Calculated properties

We ran r2SCAN0 on Cs2Ge2O3 [R-3m] (lattice parameters set to Cs2Sn2O3 values) and found that its calculated smallest direct gap is 2.111 eV.

We ran HSE06 on half-Heusler HfPtGe ((111) plane strained biaxially by +2.4%, remaining dimensions unchanged) and found that its calculated smallest direct gap is 1.474 eV.

When BaF2 (fluorite, Fm-3m) is measured, the smallest direct gap is 11.0 eV (single crystal, Γ15-Γ1 interband transition, above exciton peak, reflection spectra). When BaF2 [P63/mmc] is calculated with PBEsol, the calculated smallest direct gap is 6.172 eV.

We ran HSE06 on AgCd2InSe2S2 [Fmm2] and found that its calculated smallest direct gap is 1.473 eV.

We ran HSE06 on CsHgZn3As3 [Pmm2] and found that its calculated smallest direct gap is 0.207 eV.

We ran HSE06 on PbMgZn2Se2Te2 [Cm] (lattice parameters set to PbZn2CdSe2Te2 values) (remark: doubtful: this method may have relaxed the cell to another structure than the given one) and found that its calculated smallest direct gap is 2.327 eV.

We ran HSE06 on Al6BAs7 [R3m] (lattice parameters set to Al6BP7 values) and found that its calculated smallest direct gap is 1.371 eV.

As measured, Ba2In2O5 (Ima2) has an optical gap of 2.94 eV (at an unstated temperature, by diffuse reflectance spectroscopy, on a polycrystal). We ran r2SCAN+D3(BJ) on Ba2In2O5 [C2/m] and found that its calculated smallest direct gap is 2.387 eV.